Simulation summary

* InGaB₂N₄ [Amm2, No. 38]: r2SCAN meta-GGA (remark: without LO-TO splitting) highest zone-center phonon frequency 944 cm-1
* Cu3AsS4 [P-43m], +1% uniaxial strain along [110]: HISS (remark: doubtful) computed band gap 0.9 eV; vs expt.: unstrained Cu3AsS4 (Pmn21): band gap = 1.24 eV
* Cd₂Si₂PSbAs₂ [C2, No. 5]: r2SCAN meta-GGA lattice constant a 12.41 Å, lattice constant b 5.963 Å, lattice constant c 5.994 Å, density 4.909 g/cm³, mean distance to the nearest neighbour 2.405 Å, β of the conventional cell 117.2 °
* LiHfPtGa [F4̄3m, No. 216]: DFT-LDA mean electron effective mass 2.05 m_e
* Mg3Y3CuSi2 [P-62m]: OFR2 density of states within about 0.2 eV of the Fermi level 0.290 states/eV per atom
* Nb₄InZnC₂ [P6̄m2, No. 187]: r2SCAN meta-GGA formation energy -0.5 eV/atom
* HfPdIn₂ [P4/mmm, No. 123]: PET-MAD-S 1.6 (machine-learned potential) shear modulus (Hill average) 39.10 GPa, Young's modulus (Hill average) 103.7 GPa, elastic constant C11 140.2 GPa, elastic constant C12 66.52 GPa, elastic constant C13 89.65 GPa, elastic constant C33 122.0 GPa
* K₂CaGeO₄ [I4̄, No. 82]: r2SCAN+D3(BJ) formation energy -2.3 eV/atom